DFT results

cubic gallium phosphide(110) surface, d_slab = 15.4 Å / PET-OMAD-S (machine-learned potential) / γ_surf: 0.9 J/m² [experiment: surface energy = 1.5 J/m² (single crystal, (110) face, indentation bend fracture)]
gold(III) oxide(010) surface in Fdd2, No. 43, d_slab = 9.6 Å / DFT-PBE / CBM depth below vacuum: 6.3 eV
rutile titanium dioxide / DFT-PBE / V/N: 11 Å3/atom [experiment: volume = 10.39 Å³/atom (300 K, diffraction)]
SnPbSe2 in P4/mmm, No. 123 / DFT (LDA) / highest phonon frequency at q = 0 for the cell used in the calculation: 105.4 cm-1
Zr3CN2 in P-3m1, (10-10) surface, 8.5 Å film / DFT-PBE / E_vac − E_F: 3.6 eV
BaHg in Pm-3m, No. 221 / PBE+D3(BJ) / electronic density of states near the Fermi level (within about 0.4 eV): 0.753 states/eV per atom
RuCo3Ni2(11-20) surface in P3m1, No. 156, d_slab = 5.1 Å / DFT-PBEsol / average nearest-neighbor distance: 2.376 Å / film thickness measured between the outermost atomic centers: 3.768 Å / minimum atomic pair distance r_min: 2.328 Å
Fe5CoNi2(010) surface in Cmm2, No. 35, d_slab = 9.6 Å / DFT-PBEsol / calculated band gap: 0.0 eV
bcc iron(001) surface in Im-3m, No. 229, d_slab = 4.3 Å / DFT-PBEsol / E_vac − E_F: 3.9 eV [experiment: work function = 4.67 eV ((001) face)]
ordered Mo0.5W0.5Se0.5Te1.5, 2D sheet / DFT-PBEsol (remark: doubtful) / E_vac − E_F: 4.5 eV
HfZrCN in P4/mmm, No. 123, neutral vacancy on the zirconium sublattice, 32 atoms per supercell, pure elements as reference / PET-MAD-S 1.6 (machine-learned potential) / E_form: 4.6 eV
ordered CrBr0.5Cl2.5, 2D sheet / DFT-PBEsol (remark: doubtful: the cell and its end members may not have kept one structure) / ΔE_mix vs. isostructural 2D CrBr3 and 2D CrCl3: 1.792 meV atom⁻¹
ordered GaSe0.5S0.5 in P3m1, No. 156, chlorine replacing selenium (site 4 of 4), 1-in-12 replacement / BLYP+D3 (remark: doubtful) / calculated largest gap near E_F: 0.947 eV
antifluorite Rb2Se in Fm-3m, (111) surface, 18.4 Å film / r²SCAN+rVV10 / ionization energy: 3.2 eV
Y3ScCu4 in Im-3m, No. 229 / DFT-PBE / electronic density of states near the Fermi level (within about 0.4 eV): 0.762 states/eV per atom / G_Hill: 34.70 GPa / modulus of elasticity (Hill average): 89.95 GPa / highest phonon frequency at q = 0 for the cell used in the calculation: 168.1 cm-1 / mixing enthalpy with respect to Pm-3m YCu and Pm-3m ScCu: 21.09 meV atom⁻¹
ordered Ba0.5Sr0.5TiO3 in R3m, No. 160, neutral vacancy on the oxygen sublattice (5-fold site), simulation box of 30 atoms / DFT-PBEsol / mean outward displacement of first-shell atoms from the defect site: 0.182 Å / largest atomic shift in the host crystal: 0.250 Å
SnPtSe4, sheet / HSEsol / ionization energy: 6.1 eV
Sn2Ge4Se3Te3 in Cm, No. 8 / DFT-PBE (remark: doubtful: it includes the strain energy of another functional's geometry) / E_f: -0.2 eV atom⁻¹
1T-titanium diselenide, 2D sheet, 5L / SCAN / calculated band gap: 0.0 eV [experiment: TiSe2 (single layer, (1x1) normal phase, P-3m1): band gap = 0.1 eV (monolayer, film, 300 K, ARPES)]
Ni3Fe in I4/mmm, No. 139, molybdenum replacing iron, 1-in-8 replacement / DFT-PBEsol / spin polarization P close to the Fermi level: -40.38 %
antimony trisulfide in R-3m, No. 166, 2D sheet, 1 layer thick / HSE06@PBE / ionization energy: 6.0 eV
ordered InSe0.5S0.5 in P-3m1, No. 164 / PBE+D3(BJ) / harmonic average of the effective mass of holes over crystal directions: 0.174 m0
LaAgAl3 in I4mm, No. 107 / DFT (LDA) (remark: doubtful: it includes the strain energy of another functional's geometry) / E_f: -0.4 eV atom⁻¹
NaCl-type tin selenide / DFT-PBEsol (remark: doubtful: the k-points may have missed a band edge, or a crossing of bands) / calculated largest gap near E_F: 0.231 eV / calculated HOMO-LUMO gap: 0.231 eV [experiment: SnSe (Pnma): band gap = 0.86 eV (300 K, indirect)]